Calculated properties

MACE-MPA-0 (machine-learned potential) predicts that CaCo2SiSb [I4mm] (+2.4% biaxial strain in the (001) plane, other dimensions held) (remark: without LO-TO splitting) has a highest-frequency Γ mode without LO–TO splitting of 313 cm-1.
SevenNet-l3i5 (machine-learned potential) predicts that Ir$_{2}$CuZn$_{4}$ [Cmmm] has an incompressibility of 162 GPa.
hybrid DFT (HSE06) predicts that SrInFeF$_{6}$ [P3m1] has an E$_{form}$ of -2.85 eV per atom.
AM05 predicts that MnP-type NiSi (+2.25% [010] uniaxial strain) has a mean atomic volume of 11.7 A^3/atom. In the lab, unstrained NiSi (Pnma) shows a volume of 12.09 Å³/atom (diffraction).
DFT (r2SCAN) predicts that HfMnAu$_{4}$ [C2/m] has a cell parameter a of 9.350 Å, a b of 3.519 Å, a unit cell dimension c of 6.932 Å, a mass per unit volume of 15.97 g cm⁻³, an average distance from each atom to its closest neighbor of 2.835 Å and a lattice parameter β (conventional cell) of 111.4 degrees.
r2SCAN+SOC predicts that RhPd [I41/amd] has a theoretical energy gap of 0.00 eV.
rev-vdW-DF2 predicts that V$_{2}$Ru$_{3}$Zn [P4/mmm] has an E$_{form}$ of -0.30 eV per atom.
B1WC predicts that AlN [Fm-3m] has a theoretical energy gap of 6.01 eV. In the lab, AlN (wurtzite, P63mc) shows a band gap of 6.3 eV (298 K).